DFT results

Formula  Symmetry  Functional  Remark  Heat of formation [eV per atom]  experiment
LaAlRu  No. 74  PET-OMat-S (machine-learned potential)  -  -0.43  -
PbSiCTe  R3m  RPBE  doubtful: it includes the strain energy of another functional's geometry  0.54  -
wolframite-type ScTaO4  -  PBE  -  -3.19  -
marcasite-type FeP2  Pnnm  PBEsol  -  -0.68  formation enthalpy -42 kcal/mol (298 K)
ordered Mg2Sn0.5Si0.5O4  No. 216  PW91  doubtful: it includes the strain energy of another functional's geometry  -2.49  -
Ru2Ni2SnGeSi2  Pm  SevenNet-l3i5 (machine-learned potential)  doubtful: it relaxed to a cell whose proportions differ from the given one's by over 8%  -0.36  -
antifluorite Mg2Ge  No. 225  PET-OMat-S (machine-learned potential)  -  -0.27  formation enthalpy -115 kJ/mol
ordered W0.75Mo0.25Te2  No. 6  r2SCAN+rVV10  doubtful: it includes the strain energy of another functional's geometry  -0.14  -
ordered Zr0.5Ti0.5Ge0.5Si1.5  No. 5  PET-MAD-S 1.6 (machine-learned potential)  -  -0.46  -
NaH4PO5  No. 11  PBEsol  -  -1.69  NaH4PO5 (Pna21): formation enthalpy -438.1 kcal/mol (298 K)
Ta2NbC3  C2/m  PET-OMat-S (machine-learned potential)  -  -0.61  -
Ag5W3  No. 229  PET-OMat-S (machine-learned potential)  -  1.03  -
LaYP2O8  I-4m2  PBE  doubtful: it includes the strain energy of another functional's geometry  -2.99  -
ordered In0.4Al0.6As  No. 44  PET-OMAD-S+D3(BJ) (machine-learned potential)  -  -0.26  -
CoNiGeSi  No. 25  WC  doubtful: it includes the strain energy of another functional's geometry  -0.34  -
Sc3In2GaN6  No. 12  PET-OMAD-S (machine-learned potential)  -  -0.98  -
MoGe2  Pnma  PBE  -  -0.18  -
MgZnSnO4  No. 26  r²SCAN  doubtful: it includes the strain energy of another functional's geometry  -2.06  -
ordered AgAl0.25Ga0.75O2  No. 166  SevenNet-l3i5 (machine-learned potential)  -  -1.41  -
As4P3Br3  Cm  LDA  doubtful: it includes the strain energy of another functional's geometry  -0.16  -
Si2GeN4  No. 11  LDA  -  -1.10  -
rutile GeO2  No. 136  LAK  doubtful: it includes the strain energy of another functional's geometry  -1.91  formation enthalpy -580.1 kJ/mol (298.15 K)
AsNbO4  Pmn21  PBE+D3(BJ)  -  -1.94  -
BiSbSeTe2  No. 160  SevenNet-l3i5+D3(BJ) (machine-learned potential)  -  -0.26  -